Simulation summary

compound, symmetry, case, lab value, method, remark, result
BiSb3Se6, Cm, -, -, HSE06+D3(BJ), -, electron effective mass m* 0.14 m0
Al5P4As, Imm2, -, -, GFN1-xTB (tight binding), -, lowest ω_opt(Γ) (< 0 if imaginary) 75.18 cm-1
ZrSi5C4Ge2, P3m1, -, -, PBEsol, without LO-TO splitting, highest Γ-point phonon frequency 858 cm-1
Y4Sn2N, I4/mmm, -, -, HSE06, -, density of states within about 0.2 eV of the Fermi energy 0.726 states/eV per atom
copper aluminium disulphide, P-4m2, at 6 GPa, "CuAlS2 (I-42d) at ambient pressure: highest zone-centre phonon 446 cm⁻¹ (single crystal, 300 K, Raman scattering)", PBEsol, without LO-TO splitting, highest Γ-point phonon frequency 479 cm-1
AuTa, P4/nmm, 4 + 4 superlattice, -, WC, -, density of states within about 0.4 eV of the Fermi energy 0.599 states/eV per atom
TaTiSb, I4/mmm, +1.8% shear strain between [001] and [110], -, r2SCAN, -, average distance from each atom to its closest neighbor 2.813 Å; minimum distance from Ta to its nearest neighbors 2.853 Å; largest Ta–ligand distance in the first coordination shell 3.032 Å
ordered AlP0.75As0.25, I-42m, +2.4% uniaxial strain along [001], -, r2SCAN, without LO-TO splitting, highest Γ-point phonon frequency 430 cm-1
TiCaF5, C2/c, -, -, HLE17, -, net magnetization 0.14 μ_B/atom
AlPdTi, P-62m, -, -, LDA, -, atomic volume 14.8 A^3/atom
LaLuCu2O2S2, P4mm, -, -, PBEsol+U, without LO-TO splitting, highest Γ-point phonon frequency 513 cm-1
ScSbNi2O6, R3, -1.5% biaxial strain in the (11-20) plane, -, vdW-DF2, not the ground state, theoretical E_g 0.99 eV
ordered Rb0.5K1.5In2PbSn, I4mm, -, -, MACE-MPA-0 (machine-learned potential), -, transverse elastic wave velocity in the polycrystal 1.271 km s⁻¹; Debye temperature from elastic constants 127.1 K
rutile TiO2, P42/mnm, +1.8% shear strain between [110] and [001], "unstrained TiO2 (rutile, P42/mnm): band gap 3.0 eV (direct)", r2SCAN, -, theoretical E_g 2.22 eV
zinc-blende ZnSe, -, at 2 GPa, ZnSe (F-43m) at ambient pressure: volume 22.55 Å³/atom (diffraction), optB88-vdW, -, atomic volume 23.1 A^3/atom
Al2Ir, Immm, -, -, MACE-MPA-0 (machine-learned potential), -, lowest ω_opt(Γ) (< 0 if imaginary) 155.7 cm-1
Mg6SeO5, P31m, -, -, PET-OMAD-S+D3(BJ) (machine-learned potential), -, "lattice thermal conductivity at 300 K, averaged over x, y and z 8.574 W/(m·K); lattice contribution to the thermal conductivity normal to the c axis at 300 K 7.033 W/(m·K); lattice thermal conductivity parallel to c (300 K) 11.65 W/(m·K); average lattice thermal conductivity of the isotopically pure crystal at 300 K 8.894 W/(m·K)"
CsCl-type PdLi, Pm-3m, -, volume 13.19 Å³/atom (diffraction), vdW-DF3-opt2, -, atomic volume 13.0 A^3/atom
BeNaP, P4/nmm, -, -, LDA, -, single-crystal elastic constant C13 28.58 GPa; single-crystal elastic constant C33 86.83 GPa; single-crystal elastic constant C44 38.72 GPa; Hill-averaged Poisson ratio 0.219; polycrystalline longitudinal sound velocity 6.989 km s⁻¹; transverse elastic wave velocity in the polycrystal 4.194 km s⁻¹
OsRe7, P-6m2, -, -, r2SCAN, -, polycrystalline longitudinal sound velocity 5.593 km s⁻¹; transverse elastic wave velocity in the polycrystal 3.041 km s⁻¹; Debye temperature from elastic constants 413.2 K
Al3AgSc4, Pmmm, -, -, PBEsol, -, K_0 84 GPa
ordered Sc0.5In0.5N, P4/nmm, +0.75% biaxial strain in the (001) plane, -, HSE06, -, theoretical E_g 1.58 eV
ordered RbKAgAs0.5P0.5, Pm, -, -, r2SCAN+rVV10, -, atomic volume 29.7 A^3/atom
MgBa2P2, Cmc2_1, -, -, r2SCAN+D4, -, harmonic mean of the directional hole effective masses 0.568 m0